DFT results

When Ta2Nb2VMoN6 [P-6, No. 174] is calculated with LDA, the density of electronic states g(E) within roughly 0.4 eV on either side of the Fermi level is 0.342 states/eV per atom.
We ran PBE+D3(BJ) on InTe [C2/m, No. 12] (biaxial ε∥ = +0.75%, (001) plane) (remark: doubtful: the gap is so narrow that the bands may be crossed or inverted) and found that its calculated lowest direct band-gap energy E_dir is 0.208 eV. Experiment gives unstrained InTe (tetragonal TlSe-type, I4/mcm) a band gap of 0.4 eV (77 K, scanning tunnelling spectroscopy).
We ran PET-OMat-S (machine-learned potential) on CoGe [R-3m, No. 166] (biaxial ε∥ = +0.5%, (11-20) plane) and found that its cell volume per atom is 12.9 Å³ per atom.
When SiGe5N8 [I-4] is calculated with PBEsol, the cell volume per atom is 11.1 Å³ per atom.
We ran PBEsol on LaOs3Si2 [P6/mmm, No. 191] (uniaxial strain ∥ [11-20]: -1%) and found that its unit cell dimension c is 3.761 angstrom, its crystallographic density Dx is 12.79 g/cm^3, its avg. NN distance rNN is 2.584 angstrom, its distance from lanthanum to the closest atom in its first coordination shell is 3.177 angstrom, its largest La–ligand distance in the first coordination shell is 3.761 angstrom and its mean transverse strain ε_trans is 0.372 %.
When hexagonal ZnTe [P63mc, No. 186] is calculated with PBEsol, the crystallographic density Dx is 5.732 g/cm^3, the avg. NN distance rNN is 2.627 angstrom, the lattice constant a is 4.281 angstrom, the unit cell dimension c is 7.046 angstrom and the Zn-site bond length averaged over the 4 nearest neighbours is 2.628 angstrom. Measurements on ZnTe (P63mc) find a = 4.31, c = 7.09 Å (wurtzite, 298 K). Measurements on ZnTe (zincblende, F-43m) find a density of 5.636 g/cm³.
When InBNSb [R3m, No. 160] is calculated with PBEsol, the ΔEf is 0.08 eV/atom.
When GaIn2N3 [P3m1, No. 156] is calculated with HSE06, the calculated lowest direct band-gap energy E_dir is 0.966 eV.